Simulation summary

Within rev-vdW-DF2, arsenic substituting for tellurium (AsTe) (next to 3 Pt) in Pd1 Pt1 Te2 (R3m) (25% As doping) is found to have an a of 3.940 Å, an average of the 3 shortest interatomic distances from the doping site of 2.455 Å and an atomic volume change ΔΩ/Ω0 of -4.392 %.
the (111) fcc Au surface (slab thickness = 9.6 Å) was studied in DFT-PBE, where its calculated bandgap energy equals 0.0 eV. Measurements on bulk Au (Fm-3m) find a band gap of 0 eV (a metal, no gap).
Within DFT-PBEsol, zinc-blende CuCl (F-43m) is found to have a heat of formation of -0.4 eV atom⁻¹. In the lab, CuCl (F-43m) shows a formation enthalpy of -137.2 kJ/mol (nantokite, 298 K).
A neutral germanium vacancy (VGe) in Ge1 O6 Si2 (C2) (vs. pure elements, 36 atoms/cell) was studied in MACE-MPA-0 (machine-learned potential), where its ΔEf equals 12.4 eV.